Simulation summary

Task: estimate the SCAN result for germanium monoselenide (F-43m) (P = 2 GPa).
Answer: D(E) averaged from about 0.2 eV below to about 0.2 eV above E_F 0.232 states/eV per atom and average v_F 4.334 10⁵ m/s

Q: What does HSE06 give for barium selenide (P6₃/mmc)?
A: The conduction-band effective mass is 0.54 mₑ.

Q: What does BEEF-vdW give for Pb₃CdBi (P2₁/m)?
A: The D(E) averaged from about 0.2 eV below to about 0.2 eV above E_F is 0.538 states/eV per atom.

Task: estimate the MEAM (force field) result for body-centered cubic metallic lead.
Answer: atomic volume 28 Å3/atom
In the lab, Pb (Fm-3m) shows a volume of 30.32 Å³/atom (diffraction).